Calculated properties

Q: What does r2SCAN meta-GGA give for TbAg8Al4 in I4/mmm (remark: 4f moments left out)?
A: The net moment is 0.00 μB per atom.

Q: What does r2SCAN+rVV10 give for Br2O2Pb3 in C2/m, no. 12?
A: The computed band gap is 1.84 eV.

Task: estimate the r2SCAN meta-GGA result for a (0 0 1) slab of Co2O5P in I4_1/amd, no. 141.
Answer: work function 5.43 eV

Q: What does HSE06 hybrid DFT give for Ba3O7Sn2 in I4/mmm, no. 139?
A: The computed least direct gap is 3.95 eV.

Task: estimate the r2SCAN meta-GGA result for a (2 1 1) slab of Al6PdSr in P4/mmm, no. 123.
Answer: work function 3.51 eV

Q: What does r2SCAN meta-GGA give for MgBe2Se3 in Cmc21?
A: The electronic permittivity by r2SCAN is 5.16.

Task: estimate the r2SCAN meta-GGA result for CaNi27Si26 in Pm-3m.
Answer: density 6.46 g/cm³, cohesive energy 4.84 eV/atom and states at Fermi level 0.239 per eV per atom

Q: What does r2SCAN meta-GGA give for a (1 1 2) slab of HfMoN2 in Pnma, no. 62?
A: The surface energy is 2.01 J/m².

Task: estimate the DFT (PBEsol) result for Sc2TiIr5B2 in P4/mbm.
Answer: bulk modulus 256 GPa

Q: What does r2SCAN meta-GGA give for α-AlCaF5?
A: The volume is 13.0 Å³ per atom.
Experiment gives it a volume of 13.09 Å³/atom (diffraction).

Q: What does HSE06 hybrid DFT give for BaO3Te in P2_1/m, no. 11?
A: The computed least direct gap is 3.90 eV and the computed band gap with spin-orbit coupling is 3.89 eV.
Experimentally, it has a smallest direct gap of 3.8 eV (powder, diffuse reflectance) and a band gap of 3.7 eV (powder, diffuse reflectance).

Q: What does r2SCAN meta-GGA give for IrO4Y in P2_1/c, no. 14?
A: The net moment is 0.00 μB per atom.

Task: estimate the r2SCAN+U result for a neutral O vacancy in NiTeO4 in P21/c (O-rich).
Answer: defect formation energy 1.96 eV

Task: estimate the r2SCAN meta-GGA result for Li3O4Ta in P2/c, no. 13.
Answer: energy of formation -2.71 eV per atom

Q: What does the study of doping limits (r2SCAN+rVV10, against HSE06's band edges) give for ordered Zr0.5Ti0.5S2 in P-3m1, no. 164?
A: The n-type doping limit below the conduction-band bottom is -0.69 eV and the p-type doping limit above the valence-band top is 0.92 eV.

Task: estimate the r2SCAN+rVV10 result for B2Ba2ClLuO6 in P2_1/m, no. 11.
Answer: computed band gap 4.71 eV